Computed values

Within r²SCAN, a (10-10)-oriented Al3Pt2 surface in P-3m1 (outermost layer a half layer of Al, subsurface PtAl) is found to have a perpendicular relaxation of the outermost aluminum atoms away from the slab's central plane of -0.07 Å.
Within HSE06, a (110)-oriented skutterudite IrP3 surface (outermost layer a half layer of P, subsurface 2 P, from the bulk band edges) is found to have an ionisation energy of 4.5 eV.
An Al_Ge center in Sr3GeO5 in P4/ncc was studied in HSE06 (remark: further charges may be stable), where its ε(0/1-) − Ev equals 0.61 eV and its Ec − ε(0/1-) equals 4.02 eV.
The (10-11) surface of 3R-AgNiO2 in R-3m (ending in half a plane of Ni over O) was studied in r²SCAN, where its surface energy equals 1.4 J/m^2.
Within r²SCAN with HSE06 band edges, C on As's site in Zn2Si2SbAs3 in C2 (site 2b at 0 0.76 0.5) is found to have an ε(0/1-) − Ev of 0.02 eV and an Ec − ε(0/1-) of 1.36 eV.
Within DD-RSH-CAM, a V_Br center in K3B6O10Br in R3m is found to have an ε(1+/0) − Ev of 6.02 eV, an Ec − ε(1+/0) of 2.82 eV, an ε(0/1-) − Ev of 7.70 eV and an Ec − ε(0/1-) of 1.14 eV.
Within r²SCAN with HSE06 band edges, a Mg_i center in ordered Mg0.8Cd0.2S in I-4m2 (in the growth limit that most favours this defect) (remark: further charges may be stable) is found to have a formation energy with the Fermi level at midgap of 1.42 eV.
a (100)-oriented Ru3Si surface in P4/mmm (outermost layer Ru (out of RuSi), subsurface 2 Ru) was studied in r²SCAN, where its electron work function equals 4.7 eV.
a (001)-oriented FeTa4P surface in P4/mcc (outermost layer a half layer of FeP, subsurface 4 Ta) was studied in r²SCAN, where its local moment on the iron atoms nearest the surface equals 2.57 Bohr magnetons.
Within r²SCAN, the (101) surface of MgRh4 in I4/m (ending in half a plane of Mg over Rh) is found to have a perpendicular relaxation of the outermost magnesium atoms away from the slab's central plane of 0.01 Å.
Within r²SCAN+rVV10, a (010)-oriented LaSrI4 surface in C2/c (outermost layer 2 I, subsurface Sr) is found to have an electron work function of 2.8 eV.
Within r²SCAN, a (001)-oriented yavapaiite-type BaGeP2O8 surface (outermost layer a half layer of Ba, subsurface O) is found to have an energy of filled surface states above the top of the valence band of 0.30 eV and a mean of the two principal surface stresses (tension positive) of -0.6 N/m.
Within HSE06, vanadium at the gallium position in GaInZnO4 in R3m is found to have an ε(2+/1+) − Ev of 1.11 eV, an Ec − ε(2+/1+) of 1.92 eV, an ε(1+/0) − Ev of 2.26 eV and an Ec − ε(1+/0) of 0.77 eV.
a (0001)-oriented MgBa2H6 surface in P-3m1 (outermost layer Ba, subsurface 3 H, from the bulk band edges) was studied in r²SCAN, where its EA equals 0.3 eV.
a (001)-oriented Bi2SnZn surface in I-42d (outermost layer a half layer of Bi, subsurface ZnSn) was studied in r²SCAN+rVV10, where its mean of the two principal surface stresses (tension positive) equals 0.6 N/m.
Within r²SCAN+rVV10, the (001) surface of LaAsTe in Pnma (ending in LaTe over As) is found to have a mean of the two principal surface stresses (tension positive) of -0.1 N/m.
Within r²SCAN, the (10-10) surface of La3FeInS7 in P63 (ending in half a plane of Fe over S, S, S, La, LaS, InS, La, S, S, S, S, La, InS, LaS, La, S, S, S, 2 Fe and S) is found to have a mean of the two principal surface stresses (tension positive) of -0.4 N/m.
Within r²SCAN+U, ZnNi2O3(O2) in C2/m is found to have a distance between nearest oxygen atoms of 1.32 Å, a NN Ni–O separation of 1.91 Å and a NN Zn–O separation of 1.95 Å.
A N_Se center in CdMg2SeS2 in Cmc21 (in the growth limit that most favours this defect) was studied in r²SCAN+rVV10 with HSE06 band edges, where its formation energy with the Fermi level at midgap equals 2.62 eV.
A Li_Zn center in ordered Cd0.25Zn0.75Te in P-43m (in the growth limit that most favours this defect) was studied in r²SCAN+rVV10 with HSE06 band edges, where its formation energy (charge 0, Fermi level at VBM) equals 0.85 eV and its formation energy (charge -1, Fermi level at VBM) equals 0.93 eV.
A C_Sn center in antifluorite SnMg2 in Fm-3m (in the growth limit that most favours this defect) was studied in r²SCAN with HSE06 band edges, where its formation energy with the Fermi level at midgap equals 2.46 eV.
The interchange of one Ta atom and one V atom in VTa5C6 in C2/m (charge: 0) was studied in r²SCAN, where its formation energy of a close antisite pair equals -0.02 eV.
Within r²SCAN, the (H_i–V_Ca) defect complex in fluorite CaF2 is found to have a pair binding energy (energy cost of separating the pair) for V_Ca^1- + H_i^1+ -> (V_Ca-H_i)^0 of 1.69 eV and a pair binding energy (energy cost of separating the pair) for V_Ca^2- + H_i^1+ -> (V_Ca-H_i)^1- of 2.18 eV.
Within PBE0, C on O's site next to interstitial Cu in monoclinic HfO2 in P21/c (remark: the host may rearrange around C_O–Cu_i(-3); a level of C_O–Cu_i may be missing) is found to have a pair binding energy (energy cost of separating the pair) for C_O^2- + Cu_i^1- -> (C_O-Cu_i)^3- of 0.59 eV.
Ho on Th's site in Rb4ThMo4O16 in C2/c was studied in r²SCAN with HSE06 band edges (remark: 4f levels left out), where its ε(0/1-) − Ev equals 1.46 eV and its Ec − ε(0/1-) equals 3.69 eV.
An In_Cd center in ordered Mg0.25Cd0.75Se in P-43m (in the growth limit that most favours this defect) was studied in r²SCAN+rVV10 with HSE06 band edges, where its formation energy with the Fermi level at midgap equals -0.39 eV.
Within r²SCAN+rVV10, Ba8Pd3Pt in R-3m is found to have a lattice strain on going from bulk to free-standing monolayer of 0.3 %, an interlayer d-spacing of the bulk of 7.37 Å and a shortest distance between atoms in adjacent layers of 4.76 Å.
Within r²SCAN with HSE06 band edges, As on Ge's site in BaGeO3 in P212121 is found to have an ε(1+/1-) − Ev of 3.77 eV and an Ec − ε(1+/1-) of 1.72 eV.
Within HSE06, the (010) surface of Ga7BN8 in Cm (ending in N over Ga4N2, from the bulk band edges) is found to have an ionisation energy of 6.1 eV.
Within HSE06, the (001) surface of MoTe2 in Cmce (ending in Te over Mo, pattern: 1 of 2 that end so, from the bulk band edges) is found to have an EA of 3.8 eV. Experimentally, MoTe2 (P63/mmc) has an electron affinity of 4.14 eV (film, 5.6 nm, UPS valence edge combined with the Tauc gap).
Within r²SCAN, Ge on Al's site next to S on N's site in wurtzite AlN in P63mc is found to have an ε(2+/0) − Ev of 3.27 eV, an ε(0/1-) − Ev of 4.67 eV and an ε(1-/2-) − Ev of 5.01 eV.
a (0001)-oriented CrScS3 surface in R-3 (outermost layer Cr, subsurface 3 S) was studied in r²SCAN, where its perpendicular relaxation of the outermost chromium atoms away from the slab's central plane equals -2.46 Å.